Formula	Space group	System	Theory	Calculated lowest direct band-gap energy E<sub>dir</sub> [eV]	observed
NaCl-type lithium bromide	-	at 5 GPa	DFT-HSE06	7.122	LiBr (NaCl structure, Fm-3m) at ambient pressure: band gap = 7.6 eV
SnGeSb4S8	-	sheet	DFT (LDA)	0.693	-
Li<sub>2</sub>SnF<sub>6</sub> (lithium hexafluorostannate)	No. 162	ε_[11-20] = -0.5%, uniaxial	DFT-PBE	5.122	-
Ti<sub>4</sub>CaSrBa<sub>2</sub>O<sub>12</sub>	No. 139	-	DFT (LDA)	1.858	-
h-BN	P63/mmc	-	HSE06@PBE	4.841	BN (hexagonal (h-BN), P63/mmc): smallest direct gap = 6.4 eV (film, 300 K, photocurrent spectroscopy)
GeC<sub>4</sub>Si<sub>3</sub>	No. 156	-	HSE06@PBE	3.652	-
magnesium cadmium tin oxide (MgCdSn<sub>2</sub>O<sub>6</sub>)	No. 146	-	HSE06@PBE	3.231	-
SnF<sub>2</sub> (stannous fluoride)	No. 92	ε_[100] = -1.6%, uniaxial	DFT-HSE06	4.962	-
cubic germanium telluride	-	-	DFT-r2SCAN	0.172	-
tetragonal BTO	No. 99	-	DFT-HSE06	3.550	smallest direct gap = 3.13 eV (tetragonal, single crystal, 298 K, from k^2 extrapolation, optical absorption edge)
SnSi4C5	Imm2	-4.5% biaxial strain in the (001) plane, other dimensions held	PBE+D3(BJ)	0.961	-
MgO (magnesium oxide)	-	-	PBE+D3(BJ)	4.825	band gap = 7.8 eV (rock-salt, approximate)
YInGa2N4	Cm	-	HSEsol	1.763	-
Pb2MgSe2Te	P-3m1	-	DFT (LDA)	0.694	-
strontium titanium tin oxide (SrTi<sub>2</sub>SnO<sub>6</sub>)	No. 123	-	DFT-HSE06	2.661	-
CdHfAs2O8	I-4m2	-	DFT-PBEsol	3.084	-
hafnium zirconium oxide (Hf<sub>3</sub>ZrO<sub>8</sub>)	No. 111	-3.6% (001) biaxial strain, out-of-plane dimension fixed	HSE06@PBE	6.504	-
CdK<sub>2</sub>Se<sub>2</sub>O<sub>6</sub>	No. 166	-	HSE06@PBE	5.391	-
wurtzite SiGe	P63mc	-	GW (G0W0@PBE)	0.886	-
HT-clinoenstatite magnesium metasilicate	-	ε_[001] = -1%, uniaxial	DFT-PBE	4.719	unstrained MgSiO3 (enstatite, Pbca): band gap = 8.8 eV (300 K, normal-incidence specular reflectance)
strontium hafnium tin oxide (Sr<sub>2</sub>HfSnO<sub>6</sub>)	No. 123	-	DFT-r2SCAN	3.775	-
lanthanum yttrium aluminum oxide (La<sub>2</sub>Y<sub>2</sub>Al<sub>2</sub>O<sub>9</sub>)	No. 156	-	mBJ	3.425	-
In2O3	R3m	-	GW (G0W0@PBE)	1.414	In2O3 (cubic, Ia-3): band gap = 2.8 eV
Sr<sub>2</sub>KAsBr<sub>2</sub>	No. 187	in the unit cell of KSr<sub>2</sub>AsI<sub>2</sub>	PBE+D2	0.436	-
tin platinum sulfide (Sn<sub>3</sub>PtS<sub>8</sub>)	No. 164	in the unit cell of Sn<sub>3</sub>PtSe<sub>8</sub>	rVV10	0.619	-
K2CaC2O6	R-3m	+4.5% uniaxial strain along [1-100]	DFT-PBEsol	4.335	-
orthorhombic InGaAl4As6	C222	+2.4% biaxial strain in the (001) plane	DFT-r2SCAN	1.422	-
magnesium zinc oxide (MgZn<sub>3</sub>O<sub>4</sub>)	No. 6	[001], [100] shear strain component = +0.75%	DFT-r2SCAN	1.824	Mg0.25Zn0.75O (alloy, wurtzite, P63mc): band gap = 3.8 eV (film, 300 K, optical absorption)
Zn3GaAlO6	R3m	+3% uniaxial strain along [0001]	DFT-PBEsol	1.121	-
rubidium copper titanium nitride (RbCuTiN<sub>2</sub>)	No. 115	ε_[100] = +3%, uniaxial	TPSS	1.016	-
hafnium tin oxide (HfSnO<sub>4</sub>)	No. 65	ε_[001] = -0.5%, uniaxial	PBE0@PBE	4.675	-
ScGe<sub>2</sub>SbTe<sub>5</sub>	No. 156	biaxially strained by -1% in the (0001) plane	rev-vdW-DF2	0.427	-